Simulation summary

We ran HSE06 hybrid DFT on Na₄MgNi₄O₁₀ in P1, #1 and found that its largest sphere-integrated Ni moment magnitude is 0.89 Bohr magnetons.

We ran HSE06 hybrid DFT on LiCrV(P₂O₇)₂ in P1, #1 and found that its largest sphere-integrated Cr moment magnitude is 2.45 Bohr magnetons and its largest sphere-integrated V moment magnitude is 0.80 Bohr magnetons.

When TlFe(SO₄)₂ in R3̄, #148 is calculated with HSE06 hybrid DFT, the largest sphere-integrated Fe moment magnitude is 4.12 Bohr magnetons.

When FeGaO3 (Pc2_1n, Pna21) is measured, the ordered moment is 3.9 μB (for Fe, Fe1 site). We ran HSE06 hybrid DFT on FeGaO₃ in P1, #1 and found that its largest sphere-integrated Fe moment magnitude is 3.95 Bohr magnetons and its largest sphere-integrated O moment magnitude is 0.24 Bohr magnetons.

Experiment gives NiCrO4 (orthorhombic, Cmcm) an ordered moment of 1.28 μB (for Ni, 4.2 K). We ran HSE06 hybrid DFT on NiCrO4 in C2/m and found that its largest sphere-integrated Ni moment magnitude is 1.70 Bohr magnetons.

Experimentally, Cs2Cu3SnF12 (monoclinic low-temperature phase, P21/c) has an ordered moment of 0.52 μB (for Cu, 10 K, neutron powder diffraction). We ran HSE06 hybrid DFT on Cs₂Cu₃SnF₁₂ in R3̄m, #166 and found that its largest sphere-integrated Cu moment magnitude is 0.82 Bohr magnetons.

We ran HSE06 hybrid DFT on PaU₂O₆ in Immm, #71 and found that its largest sphere-integrated U moment magnitude is 2.01 Bohr magnetons and its largest sphere-integrated Pa moment magnitude is 0.37 Bohr magnetons.

When CrRe₂O₈ in C2/m, #12 is calculated with HSE06 hybrid DFT, the largest sphere-integrated Cr moment magnitude is 2.92 Bohr magnetons.

We ran HSE06 hybrid DFT on SrCa₇Mn₈O₂₁ in P1, #1 and found that its largest sphere-integrated Mn moment magnitude is 3.29 Bohr magnetons and its largest sphere-integrated O moment magnitude is 0.12 Bohr magnetons.

We ran HSE06 hybrid DFT on CaCrGe2O6 in P21/c and found that its largest sphere-integrated Cr moment magnitude is 3.08 Bohr magnetons.

We ran HSE06 hybrid DFT on C12H8CuN2O4 in Cc and found that its largest sphere-integrated Cu moment magnitude is 0.74 Bohr magnetons.

We ran HSE06 hybrid DFT on ZnCoO3 in P-1 and found that its largest sphere-integrated Co moment magnitude is 0.92 Bohr magnetons.

When RbOsF8 in P4/nmm is calculated with HSE06 hybrid DFT, the largest sphere-integrated Os moment magnitude is 0.51 Bohr magnetons.

When C₁₄H₁₂CuN₄O₄ in P2₁/c, #14 is calculated with HSE06 hybrid DFT, the largest sphere-integrated Cu moment magnitude is 0.72 Bohr magnetons.

When Rb₂CuICl₃ in Aea2, #41 is calculated with HSE06 hybrid DFT, the largest sphere-integrated Cu moment magnitude is 0.61 Bohr magnetons.

When Ga-1212 (Sr₂YCu₂GaO₇) is calculated with HSE06 hybrid DFT, the largest sphere-integrated Cu moment magnitude is 0.68 Bohr magnetons.